Calculated properties

Q: What does PBEsol (partly with r2SCAN force constants) + T-matrix and Boltzmann transport give for the point defect Kᵢ in silicon (defects of charge +1 at 1 × 10²⁰ cm⁻³, no scattering by free electrons or holes) (remark: the same calculation in r2SCAN missed its lab check on dopants that give free carriers)?
A: The lattice contribution to the thermal conductivity at 200 K is 118 W/mK, the lattice contribution to the thermal conductivity at 400 K is 57.8 W/mK and the lattice contribution to the thermal conductivity at 600 K is 39.4 W/mK.

Q: What does PBEsol (partly with r2SCAN force constants) + T-matrix and Boltzmann transport give for the O vacancy in alpha-alumina (defects of charge +2 at 1×10²⁰ cm⁻³, no scattering by free electrons or holes, mean over crystal directions) (remark: the same calculation in r2SCAN missed its lab check on dopants that give free carriers; the defect's scattering is probably a little low; a lower structure may have been missed; this charge state may not be the stable one)?
A: The lattice contribution to the thermal conductivity at 200 K is 51.2 W/mK, the lattice contribution to the thermal conductivity at 400 K is 21.9 W/mK and the lattice contribution to the thermal conductivity at 600 K is 14.6 W/mK.

Task: estimate the PBEsol (partly with r2SCAN force constants) + T-matrix and Boltzmann transport result for the point defect Se_{C} in 4H-silicon carbide (4H polytype, C(h) site, q = +2, no phonon-carrier scattering, defect concentration 1×10²⁰ cm⁻³, directionally averaged) (remark: the same calculation in r2SCAN missed its lab check on dopants that give free carriers; the defect's scattering is probably a little low).
Answer: lattice contribution to the thermal conductivity at 200 K 269 W/mK, lattice contribution to the thermal conductivity at 400 K 123 W/mK and lattice contribution to the thermal conductivity at 600 K 84.9 W/mK

Task: estimate the HSE06 (partly with r2SCAN force constants) + T-matrix and Boltzmann transport result for the point defect Cuᵢ in zinc-blende GeSi (ordered host, 1×10²⁰ defects per cm³ in charge state +1, excluding free-carrier scattering) (remark: the same calculation in r2SCAN missed its lab check on dopants that give free carriers; the real, disordered material conducts heat much less well).
Answer: lattice contribution to the thermal conductivity at 200 K 72.5 W/mK, lattice contribution to the thermal conductivity at 400 K 41.9 W/mK and lattice contribution to the thermal conductivity at 600 K 31.3 W/mK

Q: What does PBEsol (partly with r2SCAN force constants) + Boltzmann transport (3- and 4-phonon and isotope scattering) give for gallium phosphide (remark: only informally compared with measurements)?
A: The lattice contribution to the thermal conductivity at 200 K is 166 W/mK, the lattice contribution to the thermal conductivity at 300 K is 96.9 W/mK, the lattice contribution to the thermal conductivity at 400 K is 65.4 W/mK and the lattice contribution to the thermal conductivity at 600 K is 37.7 W/mK.
When GaP (F-43m) is measured, the thermal conductivity is 100 W/(m K) (300 K).

Q: What does r2SCAN + T-matrix and Boltzmann transport give for the point defect Liᵢ in corundum-type gallium oxide (defects of charge +1 at 1×10²⁰ cm⁻³, no scattering by free electrons or holes, mean over crystal directions) (remark: this method missed its lab check on dopants that give free carriers; the defect's scattering is probably a little low)?
A: The lattice contribution to the thermal conductivity at 200 K is 25.4 W/mK, the lattice contribution to the thermal conductivity at 400 K is 11.2 W/mK and the lattice contribution to the thermal conductivity at 600 K is 7.33 W/mK.

Q: What does r2SCAN + T-matrix and Boltzmann transport give for Fe on Zn's site in ZnInGaO4 (space group R3m) (ordered model, charge +2, 4 unpaired electrons, no free-carrier scattering, 1e20 defects/cm³, averaged over directions) (remark: this method missed its lab check on dopants that give free carriers; the defect's scattering is probably a little low; leaves out scattering by the defect's spin or reorientation; the real, disordered material conducts heat much less well)?
A: The lattice contribution to the thermal conductivity at 200 K is 33.8 W/mK, the lattice contribution to the thermal conductivity at 400 K is 15.2 W/mK and the lattice contribution to the thermal conductivity at 600 K is 9.92 W/mK.

Task: estimate the PBEsol (partly with r2SCAN force constants) + T-matrix and Boltzmann transport result for the point defect Sn_{Al} in aluminum arsenide (defects of charge +1 at 1 × 10²⁰ cm⁻³, no scattering by free electrons or holes) (remark: the same calculation in r2SCAN missed its lab check on dopants that give free carriers; the defect's scattering is probably a little low).
Answer: lattice contribution to the thermal conductivity at 200 K 45.4 W/mK, lattice contribution to the thermal conductivity at 400 K 25.8 W/mK and lattice contribution to the thermal conductivity at 600 K 17.9 W/mK

Task: estimate the PBEsol (partly with r2SCAN force constants) + T-matrix and Boltzmann transport result for the point defect Zn_{In} in indium nitride (defects of charge -1 at 1×10²⁰ cm⁻³, no scattering by free electrons or holes, mean over crystal directions) (remark: the same calculation in r2SCAN missed its lab check on dopants that give free carriers; the defect's scattering is probably a little low; the host's gap nearly or wholly closes in this functional).
Answer: lattice contribution to the thermal conductivity at 200 K 128 W/mK, lattice contribution to the thermal conductivity at 400 K 61.3 W/mK and lattice contribution to the thermal conductivity at 600 K 39.3 W/mK

Q: What does HSE06 (partly with r2SCAN force constants) + T-matrix and Boltzmann transport give for Mn on Ga's site in zinc-blende GaAs (space group F-43m) (charge -1, 5 unpaired electrons, no free-carrier scattering, 1e20 defects/cm³) (remark: the same calculation in r2SCAN missed its lab check on dopants that give free carriers; the defect's scattering is probably a little low; leaves out scattering by the defect's spin or reorientation)?
A: The lattice contribution to the thermal conductivity at 200 K is 47.1 W/mK, the lattice contribution to the thermal conductivity at 400 K is 25.1 W/mK and the lattice contribution to the thermal conductivity at 600 K is 17.0 W/mK.

Q: What does r2SCAN + T-matrix and Boltzmann transport give for N on O's site in rutile SnO2 (space group P42/mnm) (charge -1, no free-carrier scattering, 1e20 defects/cm³, averaged over directions) (remark: this method missed its lab check on dopants that give free carriers; the defect's scattering is probably a little low)?
A: The lattice contribution to the thermal conductivity at 200 K is 73.2 W/mK, the lattice contribution to the thermal conductivity at 400 K is 31.8 W/mK and the lattice contribution to the thermal conductivity at 600 K is 20.2 W/mK.

Task: estimate the HSE06 (partly with r2SCAN force constants) + Boltzmann transport (3- and 4-phonon and isotope scattering) result for alpha-beryllium oxide (orientationally averaged) (remark: not checked against measurements).
Answer: lattice contribution to the thermal conductivity at 200 K 763 W/mK, lattice contribution to the thermal conductivity at 300 K 382 W/mK, lattice contribution to the thermal conductivity at 400 K 252 W/mK and lattice contribution to the thermal conductivity at 600 K 148 W/mK
In experiments on it, the thermal conductivity is 260 W/(m K) (ceramic, 293 K).

Task: estimate the HSE06 (partly with r2SCAN force constants) + T-matrix and Boltzmann transport result for Y on Ge's site in rutile GeO2 (space group P42/mnm) (charge -1, no free-carrier scattering, 1e20 defects/cm³, averaged over directions) (remark: the same calculation in r2SCAN missed its lab check on dopants that give free carriers; the defect's scattering is probably a little low).
Answer: lattice contribution to the thermal conductivity at 200 K 60.3 W/mK, lattice contribution to the thermal conductivity at 400 K 29.2 W/mK and lattice contribution to the thermal conductivity at 600 K 19.6 W/mK

Task: estimate the PBEsol (partly with r2SCAN force constants) + T-matrix and Boltzmann transport result for Al on B's site in BN (space group F-43m) (neutral, 1e20 defects/cm³) (remark: the same calculation in r2SCAN missed its lab check).
Answer: lattice contribution to the thermal conductivity at 200 K 885 W/mK, lattice contribution to the thermal conductivity at 400 K 364 W/mK and lattice contribution to the thermal conductivity at 600 K 287 W/mK

Q: What does HSE06 (partly with r2SCAN force constants) + T-matrix and Boltzmann transport give for the point defect O_{C} in cubic diamond (carbon) (defect charge +1, spin moment 1 μB, 1×10²⁰ defects per cm³, phonon-electron scattering not included) (remark: the same calculation in r2SCAN missed its lab check on dopants that give free carriers; leaves out scattering by the defect's spin or reorientation; from a small supercell, whose images affect the defect strongly)?
A: The lattice contribution to the thermal conductivity at 200 K is 2160 W/mK, the lattice contribution to the thermal conductivity at 400 K is 725 W/mK and the lattice contribution to the thermal conductivity at 600 K is 550 W/mK.

Q: What does PBEsol (partly with r2SCAN force constants) + T-matrix and Boltzmann transport give for the point defect Sc_{Zn} in zinc oxide (defects of charge +1 at 1×10²⁰ cm⁻³, no scattering by free electrons or holes, mean over crystal directions) (remark: the same calculation in r2SCAN missed its lab check on dopants that give free carriers; the defect's scattering is probably a little low)?
A: The lattice contribution to the thermal conductivity at 200 K is 65.3 W/mK, the lattice contribution to the thermal conductivity at 400 K is 28.9 W/mK and the lattice contribution to the thermal conductivity at 600 K is 17.6 W/mK.